DFT results

linear response in r²SCAN predicts that LiV₃B₈ in P6/mmm (spin-orbit: if heavy) has a λ_ep of 0.31.

Boltzmann equation in the hybrid HSE06 predicts that Cr₄Al in R3̄m (temperature: 300) (remark: without scattering by spins) has an average lattice thermal conductivity at room temperature from the Boltzmann transport equation (HSE06) of 40.47 W m⁻¹ K⁻¹, a min. principal κ_L (300 K, BTE, HSE06) of 39.87 W m⁻¹ K⁻¹ and an anisotropy factor κ_lat(max)/κ_lat(min) at room temperature from the BTE with the HSE06 hybrid functional of 1.02.

r²SCAN+rVV10 predicts that CaCu₃Se₃ in P6₃/mmc has a V/N of 19.8 Å³ per atom.

r²SCANh gives CsCdAuTe₂ in Cccm a magnetic moment of 0.00 μB per atom.

r²SCAN predicts that AlB2-type uranium diboride has an elastic shear modulus of 213.7 GPa and an E of 476 GPa. In the lab, UB2 (P6/mmm) shows a shear modulus of 145.5 GPa (polycrystal, resonant ultrasound) and a Young's modulus of 316.3 GPa (polycrystal, resonant ultrasound).

r²SCAN gives SmRh3O6 in C2/m a compression modulus of 145 GPa.

r²SCAN+U with independent particles and HSE06's gap, where absorption reaches 1 per μm predicts that SrFe₂O₄ in Pnma (gap: HSE06, wavelength: 193, thickness: 500) (remark: 0.33 eV above the gap) has an optical absorption edge taken at α = 1 μm⁻¹ of 3.20 eV.

Boltzmann equation in r²SCAN+rVV10 predicts that ordered Cd₀.₅Zn₀.₅Se in I4̄2d (temperature: 300) has an isotropically averaged lattice contribution to the thermal conductivity at room temperature (vdW-corrected r2SCAN) of 5.6 W m⁻¹ K⁻¹, a κ_lat along the lowest-conductivity axis (T = 300 K, BTE, r²SCAN) of 5.21 W m⁻¹ K⁻¹, a highest-to-lowest directional ratio of lattice thermal conductivity κ_l at room temperature obtained by solving the BTE with r2SCAN force constants of 1.11, an average relative linewidth ⟨Γ/ω⟩ at room temperature from the r2SCAN phonon Boltzmann equation of 1.95 % and a wave-like tunneling fraction of the lattice thermal conductivity at room temperature from the Boltzmann transport equation with r2SCAN of 2.50 %.